Calculated properties

InCdAgSiP₂S₂ (#113)
functional: r2SCAN with the gap of HSE06, with independent particles
film's extinction coefficient k at 633 nm: 0.00
film's refractive index n at 633 nm: 2.90

ScSi₃C₃ (#12)
functional: r2SCAN meta-GGA
density: 3.24 g/cm³
energy above competing phases: 165 meV/atom
cohesive energy: 6.10 eV/atom
states at Fermi level: 0.06 per eV per atom

WAlO₄ (#12), (201̄) surface
functional: r2SCAN meta-GGA
surface energy: 1.00 J/m²

MgNa₂F₄ (#55)
functional: r2SCAN meta-GGA
calculated band gap: 7.45 eV

RuReNb₂ (#225)
functional: anisotropic Eliashberg theory in r2SCAN
superconducting temperature by anisotropic Eliashberg theory in r2SCAN: 13.3 K

Al₄Sb₃Te (#121)
functional: r2SCAN meta-GGA
density: 4.16 g/cm³
energy above competing phases: 154 meV/atom
cohesive energy: 3.20 eV/atom
states at Fermi level: 0.49 per eV per atom

LiSrAsO4 (P31c)
functional: r2SCAN meta-GGA
calculated band gap: 4.45 eV

Li2Mg12ScAlO16 (R-3m)
functional: r2SCAN+rVV10
formation energy: -3.04 eV per atom

SnYLiTe₃ (#44), temperature: 600, bands: hse06, carriers: holes, doping: 19
functional: r2SCAN's bands fitted to HSE06's (with spin-orbit coupling)
band gap of the bands used, in HSE06 with spin-orbit coupling: 1.34 eV

baddeleyite-type niobium oxynitride (#14), start: r²SCAN
functional: GW (G0W0 from r2SCAN)
calculated band gap: 2.47 eV
experiment: NbON (P21/c): band gap 2.1 eV (film)

RuTi₂O₆ (#136)
functional: r2SCAN+U
density: 5.11 g/cm³
energy above competing phases: 39 meV/atom

Cs2BiTe2I (P-3m1), (10-10) surface
functional: r2SCAN+rVV10
surface energy: 0.30 J/m²